Simulation summary

Crystal  Symmetry  Case  Method  Mean atomic volume [Å³ per atom]  measured
SrAl2O4  C2  -  r²SCAN  13.8  SrAl2O4 (P21): volume = 13.71 Å³/atom (diffraction)
ZrPtGe  Pnma  no spin  HSE  17.0  ZrPtGe (Pnma): volume = 16.91 Å³/atom (295 K, diffraction)
BaZn(CO₃)₂  R3  -  r2SCAN+rVV10  12.1  -
Mn₃Fe  Pmmm  -  r²SCAN  13.2  -
MoNi₉Ga₂  P4/mmm  -  r²SCAN  11.2  -
NaCuS₂  Cccm  -  r²SCAN  17.7  -
YGe3  Cmcm  -  GGA-PBEsol  20.0  -
Mn₃Pt  P6₃/mmc  -  r²SCAN  14.6  Mn3Pt (Pm-3m): volume = 14.08 Å³/atom (diffraction)
RbLiTe  P4/nmm  -  r2SCAN+rVV10  31.8  -
Y₄CoTe  R3m  -  r²SCAN  27.1  -
cubic perovskite SrNiO₃  -  -  r²SCAN  10.9  -
AcAgBi₂  P4/nmm  -  r2SCAN+rVV10  30.0  -
Ti5Nb3  Pmm2  -  r²SCAN  17.7  -
BeZnSi₂P₄  I-4  -  r2SCAN+rVV10  17.7  -
Sc3Co2Al9  Immm  -  r²SCAN  16.3  -
SrPd₃O₆  Cmmm  -  r²SCAN  12.1  -